A 2D sheet of NbSe2 was studied in PBEsol, where its avg. NN distance r_NN equals 2.586 Å, its thickness excluding van der Waals radii equals 3.342 Å, its a-axis lattice constant equals 3.418 Å and its ⟨d_NN⟩ (Nb site, 6-fold coordination) equals 2.586 Å.

Measurements on SrO (Fm-3m) find a volume of 17.19 Å³/atom (298 K, diffraction). Within PBE, rock-salt SrO (Fm-3m) is found to have a volume per atom of 17.6 Å3/atom.

Within LDA, NbWO4 (#187) is found to have an electronic density of states near the Fermi level (within about 0.2 eV) of 0.433 states/eV per atom.

NiAs-type ZrTe was studied in PBEsol, where its electronic density of states near the Fermi level (within about 0.2 eV) equals 0.401 states/eV per atom.

V3Nb3As2 (#155) (+1.6% strain applied along the [11-20] axis) was studied in PBE, where its a-axis lattice constant equals 7.014 Å, its c lattice constant equals 8.530 Å, its calculated density equals 7.889 g cm⁻³, its avg. NN distance r_NN equals 2.539 Å, its min. As–1NN distance equals 2.709 Å and its longest As–X distance (X = first-shell neighbor) equals 2.831 Å.

When TaYO4 (C2/c) at ambient pressure is measured, the band gap is 5.0 eV (transmittance). TaYO4 (#115) (at 12 gigapascals) was studied in PBEsol, where its calculated lowest direct band-gap energy E_dir equals 2.647 eV.

WBi2O6 (#64) (+1% strain applied along the [001] axis) was studied in PBE, where its calculated lowest direct band-gap energy E_dir equals 0.909 eV.

Within PBE, CuRu (#123) is found to have an electronic density of states near the Fermi level (within about 0.2 eV) of 1.474 states/eV per atom and a Fermi velocity averaged over the Fermi surface of 3.565 10⁵ m/s.

Al4ScBN6 (#156) was studied in HSE06, where its calculated band gap equals 3.61 eV.

Within r2SCAN, Al6TaTi (#65) (biaxial ε_∥ = -1.5%, (010) plane) is found to have an electronic density of states near the Fermi level (within about 0.2 eV) of 0.254 states/eV per atom, a strain energy of 7.421 meV atom⁻¹ and a mean in-plane stress σ_∥ (positive = tensile) of -5.172 GPa.

Bi2LaLiO7 (#119) was studied in PBE, where its calculated band gap equals 0.00 eV.

RuCr3As4 (#10) was studied in MACE-MPA-0 (machine-learned potential), where its volume per atom equals 16.4 Å3/atom.

Ti2NiCoO6 (#146) (+2.4% strain applied along the [0001] axis) was studied in r2SCAN (remark: not the ground state), where its calculated band gap equals 1.41 eV.

As measured, NbSn0.3333 (alloy, Pm-3n) has a formation enthalpy of -21.59 kJ/mol, or -0.1678 eV/atom (298 K, Knudsen effusion mass spectrometry at high temperature). A15 Nb3Sn (Pm-3n) was studied in SCAN (remark: doubtful: it includes the strain energy of another functional's geometry), where its ΔH_f equals -0.25 eV/atom.

Al2Sc3N5 (#139) was studied in PBEsol, where its calculated density equals 4.225 g cm⁻³, its avg. NN distance r_NN equals 2.042 Å, its a-axis lattice constant equals 3.091 Å, its c lattice constant equals 21.29 Å and its ⟨d_NN⟩ (Al site, 6-fold coordination) equals 2.120 Å.

Within Tersoff (force field), GeSi3 (#156) (biaxial ε_∥ = +2.4%, (0001) plane) is found to have a lowest Γ-point phonon frequency excluding acoustic modes (imaginary reported as negative) of 138.3 1/cm.

tetragonal Ruddlesden-Popper Hf2Sr3O7 (+2% strain applied along the [110] axis) was studied in PBEsol, where its a-axis lattice constant equals 4.111 Å, its c lattice constant equals 20.71 Å, its calculated density equals 6.944 g cm⁻³, its avg. NN distance r_NN equals 2.178 Å, its min. Hf–1NN distance equals 2.052 Å and its longest Hf–X distance (X = first-shell neighbor) equals 2.066 Å.

Within rigid-ion Morse (force field), cubic TiSrO3 (+2% strain along [001], no Poisson relaxation) is found to have a lowest Γ-point phonon frequency excluding acoustic modes (imaginary reported as negative) of 159.7 1/cm.

Within PBEsol, InBP2 (#160) (biaxial ε_∥ = -1.2%, (0001) plane) is found to have a calculated band gap of 0.00 eV.

A 2D sheet of TiBr2 was studied in PBEsol (remark: doubtful: the gap is so narrow that the bands may be inverted), where its CBM effective mass equals 0.89 mₑ.

Within PBEsol, Cu2GeO2 (#15) is found to have a CBM effective mass of 0.53 mₑ.

CuScS2 (#156) (at 6 gigapascals) was studied in PBE, where its total (electronic + ionic) dielectric constant equals 18.8.

When unstrained SiC (3C, F-43m) is measured, the band gap is 2.2 eV (298 K). 3C-SiC (#216) (-0.75% strain applied along the [110] axis) was studied in HSE06, where its calculated band gap equals 2.27 eV.

Within PBEsol, LiAuCl2 (Amm2) is found to have a calculated band gap of 0.00 eV.

Hg3CdS2Se2 (#156) was studied in SCAN (remark: doubtful: it includes the strain energy of another functional's geometry), where its ΔH_f equals -0.34 eV/atom.

Nb2TiSe6 (#148) was studied in LDA, where its electronic density of states near the Fermi level (within about 0.2 eV) equals 0.557 states/eV per atom.

Within MACE-MPA-0 (machine-learned potential), TiMoCu2 (P4mm) (remark: without LO-TO splitting) is found to have a highest optical phonon frequency at Γ of 255 1/cm.

Sn2Zn3Pt3 (#25) (-2.4% strain along [100], no Poisson relaxation) was studied in PET-OMat-S (machine-learned potential), where its strain energy equals 5.927 meV atom⁻¹ and its axial stress under uniaxial loading (tensile positive) equals -4.524 GPa.

SnZn4SiO8 (#82) (biaxial ε_∥ = -1%, (110) plane) was studied in PBEsol (remark: without LO-TO splitting), where its highest optical phonon frequency at Γ equals 857 1/cm.

Sc5In3N8 (#156) (constrained to the In3Ga5N8 lattice) was studied in r2SCAN, where its CBM effective mass equals 0.34 mₑ.

Ti2PbCaO5Te (#38) was studied in PBE (remark: without LO-TO splitting), where its highest optical phonon frequency at Γ equals 793 1/cm.

VGaCu2Se4 (#82) was studied in PET-OMat-S (machine-learned potential), where its second-order elastic constant C44 equals 25.85 GPa, its Poisson's ratio from the Hill-averaged bulk and shear moduli equals 0.359, its polycrystalline longitudinal elastic wave velocity v_l equals 4.096 km/s, its polycrystalline transverse sound velocity equals 1.919 km/s and its Debye temperature from elastic wave velocities equals 227.9 K.